According to MS-B86bl, rhombohedral Ti₂Co₃Al (space group R-3m, #166) has a DOS within ~0.2 eV of EF of 0.839 states/eV per atom. According to HSE12s, TaNbSi2C4 (space group P3m1) (remark: without LO-TO splitting) has a maximum zone-center phonon frequency (no LO-TO splitting) of 758 1/cm. At the GAM level, orthorhombic HfZr₂CN₂ (space group Immm, #71) shows a DOS within ~0.2 eV of EF of 0.270 states/eV per atom. According to r2SCAN meta-GGA, rhombohedral Lu₂InS (space group R-3m, #166) has a mean atomic volume of 23.0 Å3/atom. At the vdW-DF-cx level, B1 CdSe (ε_biax = +2.4% in the (110) plane) (remark: without LO-TO splitting) shows a maximum zone-center phonon frequency (no LO-TO splitting) of 107 1/cm. As measured, unstrained CdSe (wurtzite, P63mc) has a zone-centre TO phonon of 174 cm⁻¹ (E1, Raman). According to r2SCAN meta-GGA, tetragonal Ti₂SiC (space group P4/mmm, #123) has a DOS within ~0.4 eV of EF of 0.211 states/eV per atom and a highest zone-center phonon frequency of the computed cell of 540.9 1/cm. At the PET-OMat-S (machine-learned potential) level, monoclinic Li₂ZnSnSTe₃ (space group Cm, #8) shows a softest optical mode frequency at q = 0 (negative if unstable) of 51.11 1/cm. According to vdW-DF3-opt2, trigonal Sr₃As₂ (space group P-3m1, #164) has a formation energy per atom of -1.16 eV per atom. In the lab, Sr3As2 (phase not stated) shows a formation enthalpy of -147.3 kcal/mol (298 K). According to DFT-LDA, CoSi2 (space group I4/mcm) has a mean atomic volume of 11.7 Å3/atom. Experiment gives CoSi2 (Fm-3m) a volume of 12.87 Å³/atom (diffraction). According to SOGGA, tetragonal Mg₃ZrAg₄ (space group P4/mmm, #123) has a softest optical mode frequency at q = 0 (negative if unstable) of 48.63 1/cm. At the vdW-DF3-opt2 level, monoclinic SrZrSi₂O₇ (space group C2, #5) shows a mean atomic volume of 13.0 Å3/atom. Experiment gives SrZrSi2O7 (P21/c) a volume of 13.28 Å³/atom (295 K, diffraction). According to MACE-MPA-0 (machine-learned potential), half-Heusler TiPtGe (space group F-43m) (+3% biaxial strain in the (110) plane) has a mean atomic volume of 18.4 Å3/atom. According to r2SCAN meta-GGA, hexagonal Ti₆Al₂C (space group P-62m, #189) (fixed Ti₆Ga₂C cell) has a phonon-limited in-plane resistivity ρab at room temperature of 181.0 μΩ-cm, a ρph(300 K) along c of 17.87 μΩ-cm, a λep of 0.315 and an electronic mean free path ℓ at room temperature of 3.545 nm. At the LDA (VWN) level, orthorhombic Sc₆Ni₂PdZn₃ (space group Cmmm, #65) shows a DOS within ~0.4 eV of EF of 0.742 states/eV per atom. According to HSE06 hybrid DFT, rhombohedral HgGa₄As₄S (space group R3m, #160) has a calculated direct gap Eg,dir of 1.134 eV. At the DFT-LDA level, monoclinic YAlTe₂ (space group Pm, #6) shows a mean atomic volume of 25.0 Å3/atom.